DFT results

## hexagonal KBC7 [P-6m2]
r²SCAN results
total magnetic moment per atom: 0.00 μB/atom

## monoclinic Li3Sb(BO3)2 [P21/c]
r2SCAN, of the electrons alone, at long wavelengths results
refractive index n: 1.927
refractive index anisotropy (Δn): 0.080

## tetragonal GaPO4 (gallium(III) phosphate) [I-4]
HSE06 results
cell volume per atom: 15.4 A^3/atom
experiment: GaPO4 (P3121): volume 12.74 Å³/atom (293 K, diffraction)

## trigonal Pd2PtTl3 [P-3m1]
r²SCAN results
E_form: -0.09 eV/atom

## trigonal Lu2BiCl2 [P-3m1]
r2SCAN+rVV10 results
solar absorptance αs (flat surface): 67 %
plasmonic quality factor −ε1/ε2 at 633 nm: 0.00
reflectance R at λ = 633 nm: 24 %

## Na2MgSi5O12 pyroxene
r²SCAN results
total magnetic moment per atom: 0.00 μB/atom

## Ba2RhH4 [I4/mmm]
r2SCAN+rVV10 results
E_form: -0.48 eV/atom

## monoclinic CsAg3Se2 [C2/m]
r2SCAN+rVV10 results
total magnetic moment per atom: 0.00 μB/atom

## NaLiZnO2 [C2/m]
r²SCAN results
conduction-band effective mass: 0.41 m_e

## monoclinic KGaCr2O8 [C2/m]
G0W0@r2SCAN (with r2SCAN's spin-orbit coupling added) results
minimum vertical band gap from one-shot GW with spin-orbit coupling: 4.74 eV
calculated energy difference between the lowest direct and fundamental quasiparticle gaps (G₀W₀ including spin–orbit coupling): 0.13 eV

## trigonal Ta2NbS6 [P-31m]
r2SCAN, from the Fermi surface results
direction-averaged plasma frequency: 4.44 eV

## orthorhombic In2Te2S [Imm2]
HSE06 results
calculated smallest direct gap: 1.93 eV
ρ: 4.97 g/cc
energy above the lowest-energy combination of other phases: 24 meV per atom

## trigonal AgScS2 [P3121]
r²SCAN results
E_form: -1.43 eV/atom

## Sn2SeBr2 [R-3m]
HSE06 results
calculated electronic band gap: 1.21 eV

## Sb4AsF15 [Ama2]
r²SCAN results
cell volume per atom: 16.6 A^3/atom

## ScIn(BO3)2 [R-3]
r²SCAN results
E_form: -2.78 eV/atom

## orthorhombic InSCl [Pmmn]
r2SCAN+rVV10 results
E_form: -1.07 eV/atom

## YAcO2Te [Cmcm]
HSE06 results
calculated smallest direct gap: 2.85 eV
ρ: 7.18 g/cc

## tetragonal LiZnAl2 [P4/mmm]
PBEsol with the coupling to phonons results
γ: 3.80 mJ/(mol K²)

## Cs3V5O14 [P31m]
r²SCAN results
cell volume per atom: 17.4 A^3/atom

## Ir3AgZn2Al2 [P4/mmm], no spin
r²SCAN results
ρ: 12.89 g/cc
cohesive energy per atom: 4.91 eV/atom
DOS at the Fermi level: 0.249 per eV per atom

## MgCrMoO4 [Imma]
r2SCAN+U results
E_form: -2.42 eV/atom

## orthorhombic LiSi2N3 [Cmc21]
evGW0 from r2SCAN results
Eg^dir (evGW₀): 8.09 eV

## Cu2Ni4Si3S9 [Imm2]
PBEsol results
cell volume per atom: 16.2 A^3/atom